Calculations on CsKBe2Br6 (space group Cm) (-1.5% biaxial strain in the (100) plane) with GGA-PBEsol yield a theoretical min. direct gap of 4.514 eV.

Experimentally, unstrained GaAs (sphalerite, F-43m) has a band gap of 1.42 eV (298 K). Calculations on ZB GaAs (ε_[001] = +1.5%, uniaxial) with HSE yield a theoretical min. direct gap of 1.294 eV.

Calculations on ZrTiBr8 (space group P2) with HSE06+D3 yield a theoretical min. direct gap of 3.174 eV.

Calculations on GaSbSSe3 (space group P1) with GGA-PBEsol yield a theoretical min. direct gap of 1.067 eV.

With evGW0@r2SCAN, we obtain for Ba$_2$MgTe$_2$Cl$_2$ (space group I4/mmm) a theoretical min. direct gap of 3.495 eV.

Experiment gives ZnSe0.5Te0.5 (alloy, F-43m) a band gap of 2.12 eV. With mBEEF, we obtain for Zn$_2$SeTe (space group P$\bar{4}$m2) a theoretical min. direct gap of 1.498 eV.

As measured, BN (hexagonal (layered), P63/mmc) has a smallest direct gap of 6.42 eV (film, 300 K, photocurrent excitation spectroscopy). With HSE, we obtain for h-BN (space group P63/mmc) (+2.4% uniaxial strain along [1-100]) a theoretical min. direct gap of 5.828 eV.

With r²SCAN, we obtain for Sn$_2$Cd$_2$SSe$_3$ (space group R3m) (remark: doubtful: the gap is so narrow that the bands may be crossed or inverted) a theoretical min. direct gap of 0.479 eV.

Calculations on ScCuHfS$_4$ (space group Imma) with HSE yield a theoretical min. direct gap of 0.895 eV.

Calculations on HP1-SiS$_2$ (space group P2$_1$/c) (at p = 4 GPa) with HSE06+D3 yield a theoretical min. direct gap of 3.732 eV.

With MS1, we obtain for ScInAl$_2$N$_4$ (space group I$\bar{4}$) a theoretical min. direct gap of 3.023 eV.

Calculations on In$_2$GaP$_3$ (space group I$\bar{4}$m2) (at p = 2 GPa) with TASK yield a theoretical min. direct gap of 2.068 eV.

Calculations on Li$_2$CdSiSe$_2$STe (space group Cm) ((001) biaxial strain, ε = +1.6%) with GGA-PBEsol yield a theoretical min. direct gap of 1.682 eV.

Calculations on AgAl$_2$AsTe$_2$ (space group I$\bar{4}$m2) with HSE yield a theoretical min. direct gap of 1.668 eV.

When unstrained LiNbO3 (R3c) is measured, the smallest direct gap is 3.8 eV (single crystal, optical absorption). Calculations on ferroelectric LiNbO$_3$ (space group R3c) ((11$\bar{2}$0) biaxial strain, ε$_∥$ = +1%, ε$_⊥$ = 0) with GGA-PBEsol yield a theoretical min. direct gap of 3.465 eV.

Calculations on ZrS$_2$ (space group Fd$\bar{3}$m) with HSE yield a theoretical min. direct gap of 1.254 eV.